GW (G₀W₀@HSE06) gives barium zinc selenide (Ba3ZnSe4) (R-3c, rhombohedral) (+0.8% uniaxial strain along [0001]) a calculated min. direct gap of 3.161 eV and a 50th-percentile optical transition energy of 6.949 eV.

mBEEF gives the Ce-Ir-Al-Sn compound CeIrAl4Sn2 (P4/mmm, tetragonal) a V/N of 21 A^3/atom.

PBEsol gives the Ti-Co-Ni-Al compound Ti2Co3Ni2Al3 (P4mm, tetragonal) a theoretical density of 6.526 g/cc, an average nearest-neighbour interatomic distance of 2.483 Å and a minimum first-shell distance around Ni of 2.471 Å.

OFR2 predicts that lithium manganese oxide (Li7Mn5O12) (P2/m, monoclinic) has a magnetic moment of 0.5 μ_B/atom.

MACE-MPA-0 (machine-learned potential) gives Cu2MnSiSe4 (I-42m) (remark: without LO-TO splitting) a maximum zone-center phonon frequency (no LO-TO splitting) of 363 cm-1.

As measured, CrB2 (P6/mmm) has an ordered moment of 0.5 μB (for Cr, in a cycloidal order, by neutron scattering, on a very thin sample). r²SCAN gives AlB2-type CrB2 (P6/mmm, hexagonal) a DOS within ~0.2 eV of EF of 0.393 states/eV per atom, a mean magnitude of the group velocity on the Fermi surface of 3.273 10⁵ m/s, a spin polarisation in the vicinity of the Fermi level of 68.52 % and a maximum local spin moment of 2.173 μ_B.

Experiment gives unstrained Cu3AsS4 (Pmn21) a band gap of 1.24 eV. BEEF-vdW gives Cu3AsS4 (P-43m, cubic) (+1% biaxial strain in the (111) plane) a calculated band gap Eg of 0.0 eV.

Measurements on NbTe2 (C2/m) find a band gap of 0 eV (a metal, no gap). r²SCAN predicts that distorted 1T-NbTe2 has a calculated band gap Eg of 0.0 eV.

HSE06 predicts that Ge2Bi2Te5 (Cm) has a calculated min. direct gap of 0.597 eV.

PBEsol+DMFT predicts that the V-Fe compound VFe (Imma, orthorhombic) has a highest long-lived on-site d-electron moment in the paramagnetic (PM) phase of 0.531 μ_B, a maximum equal-time d-shell moment of 1.852 μ_B and a quasi-particle mass in units of the bare band mass of 1.613.

LAK predicts that YAgSSe (P2_1, monoclinic) has a hole effective mass mh* harmonically averaged over directions of 0.598 m0.

LDA (VWN) predicts that tin telluride (SnTe3) (P4/nmm, tetragonal) (started as P21/m) has a DOS within ~0.2 eV of EF of 0.457 states/eV per atom.

LDA predicts that C6H6ClNO (P2_1, monoclinic) (remark: doubtful: it includes the strain energy of another functional's geometry) has an E_form of -0.3 eV atom⁻¹.

Experimentally, In0.5Ga0.5P (alloy, F-43m) has an electron mass of 0.092 m_e (film, optically detected cyclotron resonance). mBJ gives CuAu-ordered In0.5Ga0.5P (+2.4% biaxial strain in the (001) plane, other dimensions held) an electron effective mass of 0.14 m0.

HSE06 gives the Fe-Ag-Ga compound Fe2AgGa3 (P4/mmm, tetragonal) (on the lattice of Fe2AgAl3) a calculated band gap Eg of 0.0 eV.

PBEsol gives barium copper cadmium telluride (Ba2Cu2Cd2Te5) (P1, triclinic) a V/N of 30 A^3/atom.

SevenNet-0 (machine-learned potential) predicts that Ca8Te3SeCl8 (C2/m, monoclinic) has a V/N of 29 A^3/atom.

r²SCAN gives V5Ir (Cmmm) a reflectance at 589 nm of 61.92 %, a real refractive index (589 nm) of 3.433 and a real refractive index (193 nm) of 1.021.

HLE17 gives lead beryllium zinc sulfide (PbBeZn2S4) (P3m1, trigonal) a hole effective mass mh* harmonically averaged over directions of 0.680 m0.

SevenNet-0 (machine-learned potential) gives the Sc-Au-Ga compound Sc3Au2Ga4 (C2/m, monoclinic) an isotropic shear modulus μ (Hill approximation) of 21.37 GPa, a Hill Young's modulus EH of 59.32 GPa, a ν_VRH of 0.388, a longitudinal acoustic velocity (polycrystalline average) of 3.795 km/s, a polycrystalline transverse sound velocity of 1.624 km/s and an elastic-constant Debye temperature TD of 207.0 K.

HSE06 gives strontium carbide (SrC2) (P-1, triclinic) (started as P-1 (form 1)) a calculated band gap Eg of 3.1 eV.

PBEsol predicts that titanium iron nitride (TiFeN) (P4/nmm, tetragonal) (spins parallel) has a calculated band gap Eg of 0.0 eV.

SOGGA11 gives Np (P4/nmm, tetragonal) a DOS within ~0.2 eV of EF of 1.861 states/eV per atom.

PBEsol predicts that Mg5HgO6 (C2/m) has a V/N of 10 A^3/atom.

HSE06 predicts that Ba2BiSbO6 (R-3, rhombohedral) (-0.5% biaxial strain in the (0001) plane) has a calculated min. direct gap of 4.026 eV, a 50th-percentile optical transition energy of 9.123 eV, a strain energy of 0.652 meV per atom and an average in-plane stress (σxx + σyy)/2 (tensile > 0) of -1.165 GPa.

PET-OMat-S (machine-learned potential) predicts that MoFe7 (P-6m2) has a lowest ω_opt(Γ) (< 0 if imaginary) of 120.1 cm-1.

r²SCAN gives Sr6TeS4Se (C2/m, monoclinic) a hole effective mass mh* harmonically averaged over directions of 0.546 m0.

r²SCAN predicts that zirconium titanium tungsten nitride (Zr2TiWN4) (C2/m, monoclinic) (-0.5% biaxial strain in the (100) plane) has a unit cell dimension a of 10.25 Å, a lattice parameter b of 3.119 Å, a lattice constant c of 5.532 Å, a theoretical density of 9.008 g/cc, an average nearest-neighbour interatomic distance of 2.161 Å and a minimum first-shell distance around Zr of 2.227 Å.

r²SCAN gives the Ru-Cu compound Ru2Cu3 (R-3m, rhombohedral) a DOS within ~0.2 eV of EF of 0.757 states/eV per atom, an isotropic shear modulus μ (Hill approximation) of 88.12 GPa, a Hill Young's modulus EH of 231.5 GPa, a second-order elastic constant C11 of 376.7 GPa, a second-order elastic constant C12 of 160.2 GPa and a second-order elastic constant C13 of 115.8 GPa.

WC predicts that RbLiGeF6 (P312, trigonal) has a 50th-percentile optical transition energy of 15.27 eV.

PBEsol predicts that titanium bismuth antimonide (TiBi2Sb) (Cmc2_1, orthorhombic) (on the lattice of HfBi2Sb) has a DOS within ~0.2 eV of EF of 0.601 states/eV per atom, an isotropic shear modulus μ (Hill approximation) of 29.90 GPa, a Hill Young's modulus EH of 75.64 GPa, a ν_VRH of 0.265, a longitudinal acoustic velocity (polycrystalline average) of 3.151 km/s and a polycrystalline transverse sound velocity of 1.782 km/s.

r²SCAN predicts that magnesium titanium oxide (Mg2Ti3O8) (C2/m, monoclinic) (remark: doubtful: two programs disagree under PBEsol) has a unit cell dimension a of 10.33 Å, a lattice constant c of 4.931 Å and a conventional unit-cell parameter β of 110.9 deg.